Calculated properties

crystal  space group  case  method  remark  highest zone-center phonon frequency [cm⁻¹]  experimental value
Li2HgSiS2Se2  C2, No. 5  -  HSE06  without LO-TO splitting  524  -
CS14  R-3m, No. 166  external pressure of 3 GPa  HSE06+D3  without LO-TO splitting  1565  -
NaSbSe2  R-3m, No. 166  -  PBEsol  without LO-TO splitting  190  -
Sr2CaSe3  P-3m1, No. 164  -  PBEsol  without LO-TO splitting  230  -
wurtzite BeO  P63mc  +1.8% shear strain between [0001] and [1-100]  PBEsol  without LO-TO splitting  872  unstrained BeO (bromellite, P63mc): highest zone-centre phonon 1097 cm⁻¹ (Raman)
MgTiRu2  P4/mmm, No. 123  -  PET-OMat-S (machine-learned potential)  without LO-TO splitting  309  -
D022 TaAl3  I4/mmm  -1% biaxial strain in the (100) plane  r2SCAN  without LO-TO splitting  374  -
BN  F-43m  +1.5% shear strain between [110] and [001]  PBEsol  without LO-TO splitting  1067  unstrained BN (zinc blende, F-43m): highest zone-centre phonon 1055 cm⁻¹ (UV Raman)
AcHgO6I  P312, No. 149  biaxial ε_∥ = +3%, (10-10) plane  PBEsol  without LO-TO splitting  672  -
layered perovskite Sr2VO4  -  biaxial ε_∥ = +0.8%, (100) plane  MACE-MPA-0 (machine-learned potential)  without LO-TO splitting  465  unstrained Sr2VO4 (I4/mmm): highest zone-centre phonon 605 cm⁻¹ (polycrystal, 280 K, Lorentz fit to infrared reflectivity)
Mo2Ru  P-3m1, No. 164  -  PBEsol  without LO-TO splitting  233  -
LaHBrI  R3m, No. 160  external pressure of 2 GPa  HSE06+D3  without LO-TO splitting  1018  -
CrN  P-6m2, No. 187  -  PBEsol  without LO-TO splitting  604  CrN (Fm-3m): highest zone-centre phonon 403 cm⁻¹ (film, 300 K, far-infrared ellipsometry)
ZrTa2W3  P2/m, No. 10  -  PBEsol  without LO-TO splitting  208  -
InRhPdZn  F-43m, No. 216  using the CdRhPdZn cell parameters  PBEsol  without LO-TO splitting  200  -
CsBaIrH6  F-43m, No. 216  -  PET-OMat-S+D3(BJ) (machine-learned potential)  without LO-TO splitting  1982  -
Cd5Se3Te2  Imm2  on the lattice of Hg5Se3Te2  r2SCAN  without LO-TO splitting  184  -
Ga4As3Bi  P-43m  -  PET-OMAD-S (machine-learned potential)  without LO-TO splitting  237  -
Lu4S4TeSe  C2/m  -  HSE06  without LO-TO splitting  330  -
TiTaCu2  P2/m  -  PET-MAD-S 1.6 (machine-learned potential)  without LO-TO splitting  241  -
BeHg3S2Se2  Fmm2, No. 42  biaxial ε_∥ = -1%, (001) plane  SevenNet-0+D3(BJ) (machine-learned potential)  without LO-TO splitting  496  -
LaYRu2Ge2Si4  Amm2, No. 38  -  r2SCAN  without LO-TO splitting  432  -
ZnCdGa4O8  C2/m  -  PBEsol  without LO-TO splitting  676  -
TiV2Si2C5  P3m1, No. 156  using the TiNb2Si2C5 cell parameters  PET-MAD-S 1.6 (machine-learned potential)  without LO-TO splitting  742  -